Simulation summary

Compound; Space group; Theory; Calculated minimum direct energy gap [eV]; experiment
NiGa2S4; No. 164; HSE06; 2.15; smallest direct gap = 1.71 eV (0 K, direct absorption edge against temperature)
RbMn2I3Br2; C2; HSE06; 4.66; -